Simulation summary

At the DFT (PBE) level, tetragonal LaSn$_2$Pb [P4/mmm] shows a bulk elastic modulus of 52 GPa. According to PET-OMAD-S (machine-learned potential), K3NaAg8S6 [Cm] has a bulk elastic modulus of 35 GPa. According to DFT (PBE), Ni [Fm-3m] has a bulk elastic modulus of 197 GPa. In the lab, it shows a bulk modulus of 190.3 GPa (mean of published measurements). According to PET-OMat-S (machine-learned potential), orthorhombic RuIr$_2$NiAl$_4$ [Pmmm] has a bulk elastic modulus of 200 GPa. At the PET-OMat-S (machine-learned potential) level, orthorhombic Fe$_4$Pt$_3$Pd [Cmmm] shows a bulk elastic modulus of 184 GPa. At the MACE-MPA-0+D3(BJ) (machine-learned potential) level, In4GaSb2As3 [Cm] shows a bulk elastic modulus of 51 GPa. According to MACE-MPA-0 (machine-learned potential), rhombohedral Li$_2$TaNbO$_6$ [R3] has a bulk elastic modulus of 106 GPa. According to PET-OMat-S (machine-learned potential), rhombohedral Pb$_3$CdSe$_2$Te$_2$ [R3m] has a bulk elastic modulus of 43 GPa.